monoclinic S3SeTiZr (#6) by HSE06+D3 => lattice constant a 6.006 Å, lattice constant b 3.564 Å, lattice constant c 6.170 Å, density 3.950 g/cm³, mean distance to the nearest neighbour 2.468 Å, mean distance from Ti to its 6 nearest neighbours 2.474 Å
hexagonal C5VW4 (#187) by PET-OMat-S (machine-learned potential) (remark: without LO-TO splitting) => top optical phonon 743 cm⁻¹
Lu2VAsO8 (I-4m2) by DFT-PBEsol => mean electronic relative permittivity 4.112, long-wavelength refractive index (mean over directions) 2.028, birefringence (extraordinary less ordinary index) 0.178
trigonal C3Ge2Si (#156) by PET-OMat-S (machine-learned potential) => energy of formation 0.17 eV per atom
monoclinic BNi (#12) by PET-OMat-S (machine-learned potential) => volume 8.9 Å³ per atom [experiment: BNi (Cmcm): volume = 8.02 Å³/atom (diffraction)]
orthorhombic AsIn4NP2 (#25) by DFT-r2SCAN => energy of formation -0.22 eV per atom
Li4CaSb2 (R-3m) by r2SCAN+rVV10 => mean electron mass 0.37 electron masses
trigonal Ga3S3SeTe2Tl3 (#157) by r2SCAN+D3(BJ) => volume 27.8 Å³ per atom
monoclinic GePd4 (#10) by MACE-MPA-0 (machine-learned potential) => volume 16.3 Å³ per atom
monoclinic Ag3BiO6Tl2 (#12) by DFT-r2SCAN => mean electron mass 1.15 electron masses
orthorhombic Al5As2Sb3 (#44) by DFT-HSE06 => calculated band gap 1.58 eV
HfPtCuZn (F-43m) by DFT-HSE06 => volume 15.7 Å³ per atom
monoclinic Cd3O2S2Zn (#5) by DFT-r2SCAN => hole mass (harmonic mean over directions) 0.348 m_e, highest zone-centre vibration of the computed cell 469.3 cm⁻¹, energy of mixing from Cd2OS and Zn2OS in the I-42d structure -0.196 meV/atom
Ni7Al (I4/mmm) by DFT-PBEsol => elastic constant C13 178.3 GPa, elastic constant C33 299.2 GPa, elastic constant C44 143.5 GPa, largest spin moment on one atom 0.476 μB, Poisson's ratio (Hill average) 0.299, longitudinal speed of sound in a polycrystal 6.406 km/s
cubic N2Si (#205) by DFT-PBEsol => lowest optical phonon at the zone centre (negative if imaginary) 401.9 cm⁻¹, mean electronic relative permittivity 5.582, long-wavelength refractive index (mean over directions) 2.363, birefringence (extraordinary less ordinary index) 0.000
monoclinic As2In5Sb3 (#5) by PET-OMAD-S (machine-learned potential) => shear modulus (Hill average) 21.60 GPa, Young's modulus (Hill average) 56.05 GPa, Poisson's ratio (Hill average) 0.297, Vickers hardness (empirical estimate) 3.262 GPa, longitudinal speed of sound in a polycrystal 3.634 km/s, transverse speed of sound in a polycrystal 1.952 km/s